crystal, space group, experiment, method, result
Mn2Ir, I4/mmm, -, r²SCAN with spin-orbit coupling in second variation, MAE per unit volume K from r2SCAN 6.95 MJ/m³; MCA energy per magnetic site at the r²SCAN level 0.919 meV; orbital magnetic moment of the most magnetic atom (r2SCAN) 0.030 μ_B
Mg₂WFe, P4/nmm, -, DFT (r2SCAN), formation energy per atom 0.12 eV atom⁻¹
Mn5Fe, C2/m, -, DFT (r2SCAN), formation energy per atom 0.02 eV atom⁻¹
NaCl-type SnSe, -, volume = 27.27 Å³/atom (diffraction), r²SCAN+rVV10, V/N 26.8 Å³ per atom
Cr₂GeN, Cmcm, -, DFT (r2SCAN), crystal density 6.75 g/cc; decomposition energy (negative if stable) 84 meV per atom; cohesive energy 4.26 eV atom⁻¹; D(EF) 0.69 per eV per atom
Sr₂MgRhO₆, I4/m, -, hybrid DFT (HSE06), formation energy per atom -1.94 eV atom⁻¹
Ca2LaGaS5, Pnma, -, DFT (r2SCAN), crystal density 3.58 g/cc; decomposition energy (negative if stable) 76 meV per atom; cohesive energy 4.82 eV atom⁻¹
ReSeS, P-1, -, r²SCAN+rVV10, formation energy per atom -0.55 eV atom⁻¹